Zn₄CdMg₃Se₈ in Pm / PBE / mass density: 4.370 g cm⁻³ / average nearest-neighbor distance: 2.522 Å / unit-cell parameter a: 7.211 Å / unit-cell parameter b: 4.161 Å / lattice constant c: 13.66 Å / conventional-cell β: 90.18 °
Mg₄CdSSe₄ in Imm2 / r2SCAN+D3(BJ) (remark: without LO-TO splitting) / highest phonon wavenumber at q = 0 (without LO–TO splitting): 355 cm-1
Fe₃Mn₂ in Fmmm / PET-OMat-S (machine-learned potential) / ΔH_f: 0.03 eV atom⁻¹
AgScC₂ in P4/nmm / PBE / unit-cell parameter a: 3.620 Å / lattice constant c: 7.936 Å / mass density: 5.649 g cm⁻³ / average nearest-neighbor distance: 1.809 Å
NiPtW₂ in C2/m / MACE-MPA-0 (machine-learned potential) / softest optical mode frequency at q = 0 (negative if unstable): 60.42 cm-1
PtGe in P2₁3 / r²SCAN / D(E) averaged from about 0.4 eV below to about 0.4 eV above E_F: 0.279 states/eV per atom / largest normal-mode wavenumber at the simulation cell's Brillouin-zone center: 183.7 cm-1
mu-Co₆Nb₇, +3% biaxial strain in the (0001) plane / PET-MAD-S 1.6 (machine-learned potential) / volume per atom: 14.7 Å³/atom
α-Si₃N₄ / r²SCAN (remark: doubtful: it includes the strain energy of another functional's geometry) / ΔH_f: -1.32 eV atom⁻¹; vs experimental value: formation enthalpy -828.7 kJ/mol (powder, 298.15 K, fluorine combustion calorimetry)
Al₂PAs in R3m, -1% biaxial strain in the (0001) plane / SevenNet-l3i5 (machine-learned potential) / strain energy per atom: 2.398 meV atom⁻¹ / average in-plane stress (tensile positive): -1.747 GPa
YPtBi in F-43m, +2% uniaxial strain along [111], other dimensions held / optB88-vdW / softest optical mode frequency at q = 0 (negative if unstable): 105.9 cm-1
MoTiN₂ in P-6m2 / r2SCAN+D3(BJ)+SOC / calculated energy band gap: 0.00 eV
InAlO3 in R3c, +2.25% biaxial strain in the (0001) plane / PBE (remark: without LO-TO splitting) / highest phonon wavenumber at q = 0 (without LO–TO splitting): 626 cm-1
Ga₂MgS₂Se₂ in C2, +2.25% biaxial strain in the (001) plane, other dimensions held / PBEsol / effective mass of electrons: 0.21 mₑ
cubic ZrO2 in Fm-3m / LAK / VRH shear modulus G: 109.5 GPa / E_VRH: 286.1 GPa / elastic stiffness constant C11: 546.8 GPa / elastic stiffness constant C12: 95.47 GPa / elastic stiffness constant C44: 64.40 GPa; vs experimental value: Young's modulus 210 GPa (cubic), C11 410 GPa (cubic, single crystal), C12 110 GPa (cubic, single crystal, Y2O3-stabilised, 4-20 wt% Y2O3), C44 60 GPa (cubic, single crystal, Y2O3-stabilised, 4-20 wt% Y2O3); ZrO2 (baddeleyite, P21/c): shear modulus 97 GPa
LaCuOSe in P4/nmm / PBE0 / calculated lowest direct bandgap: 3.217 eV; vs experimental value: band gap 2.8 eV (ZrCuSiAs type)
SnSi₃C₂Ge₂ in Cmm2 / GFN1-xTB (tight binding) / elastic-constant Debye temperature T_D: 416.3 K